Computed values

compound; symmetry; system; functional; result; measured
hexagonal Nb3AlC2 (niobium aluminum carbide); P63/mmc, #194; (10-10) slab; r2SCAN meta-GGA; work function φ 3.95 eV; -
orthorhombic MgSO4; Cmcm, #63; -; r²SCAN's bands and phonons, by Fröhlich's formula; larger of the electron and hole Fröhlich coupling constants, using r2SCAN phonons 4.8; -
alpha-BeSO4; -; -; r²SCAN+rVV10; V/N 11.3 Å^3/atom; volume 11.59 Å³/atom (diffraction)
tetragonal Sc-Cu-In compound Sc2Cu2In; P4/mbm, #127; -; r²SCAN, from the optical spectrum; free-carrier plasma energy 4.10 eV; -